| compound | space group | system | method | remark | result | experiment |
|---|---|---|---|---|---|---|
| RbW | Pm-3m | - | DFT (PBEsol) | - | V/N 24 Å³ per atom | - |
| rock-salt SrTe | Fm3̄m | at 0.5 GPa | DFT (PBEsol) | - | single-crystal elastic constant C44 14.83 GPa; ν_VRH 0.253; polycrystalline longitudinal sound velocity 3.684 km s⁻¹; transverse sound velocity vt of the polycrystalline aggregate 2.119 km s⁻¹; Debye temperature (elastic) 213.3 K | - |
| HgMgS₂ | P4̄m2 | - | DFT (PBEsol) | - | minimum optical phonon frequency ω_min at the Γ point (imaginary modes negative) 52.90 cm⁻¹ | - |
| La2BiSb | P4/mmm | - | PW91 | doubtful: it includes the strain energy of another functional's geometry | mixing energy relative to LaSb and LaBi in the Fm3̄m structure 3.283 meV per atom | - |
| Nb3In | Pm-3n | - | DFT (PBEsol) | - | V/N 18 Å³ per atom | volume = 18.64 Å³/atom (diffraction) |
| Cu | - | +2% uniaxial strain along [111] | r2SCAN meta-GGA | - | near-Fermi-level density of states (DOS, window half-width ≈ 0.2 eV) 0.286 states/eV per atom; average vF 11.39 10⁵ m/s; intraband plasma frequency ωp (isotropic average) 9.215 eV; basal-plane Drude plasma energy ħω_p 9.229 eV; Drude plasma energy ħω_p along the c axis 9.188 eV; orientation-averaged ρλ product 6.633 10⁻¹⁶ Ω m² | unstrained Cu (Fm-3m): plasma energy = 9 eV (approximate, Drude plasma energy), plasma energy = 9.3 eV (bulk, Drude parameter), plasma energy = 8.4 eV (300 K, infrared Drude fit) |
| ScAuGe | P63mc | - | PET-OMat-S (machine-learned potential) | - | V/N 19 Å³ per atom | volume = 18.34 Å³/atom (diffraction) |
| AlN | F-43m | - | GW (G0W0@PBEsol) | - | calculated energy gap 4.8 eV | band gap = 5.34 eV (zinc blende, indirect) |
| Cl₄K₂Pd | P4/mmm | - | DFT (PBEsol) | - | calculated lowest direct band-gap energy E_dir 1.542 eV | optical gap = 1.83 eV (single crystal, 8 K, optical absorption) |
| tetragonal rutile O₂Sn | - | - | HSE06@PBE | - | calculated energy gap 2.7 eV | band gap = 3.8 eV (rutile, powder, UV-vis-NIR diffuse reflectance) |
| Mg2Si | Fm-3m | -0.5% biaxial strain in the (110) plane | DFT (PBEsol) | without LO-TO splitting | highest Γ-point phonon frequency 290 cm⁻¹ | unstrained Mg2Si (Fm-3m): highest zone-centre phonon = 266.9 cm⁻¹ (300 K, infrared-active TO mode) |
| IPSr₂ | R3̄m | - | DFT-LDA | - | V/N 32 Å³ per atom | - |
| Al₂PSb | P4̄m2 | - | HSE06 hybrid DFT | - | calculated energy gap 1.2 eV | - |
| Ca₃MgS₄ | Pm3̄m | - | PET-OMAD-S (machine-learned potential) | - | bulk elastic modulus 61 GPa | - |
| antifluorite Na₂Se | Fm3̄m | - | PBEsol+SOC | - | effective mass of electrons 0.23 m_0 | - |
| zinc-blende CuI | - | - | GFN1-xTB (tight binding) | - | hole eff. mass (directional harmonic avg.) 0.826 m_0 | hole mass = 1.4 m_e (from emission band temperature shift, exciton-electron collision emission) |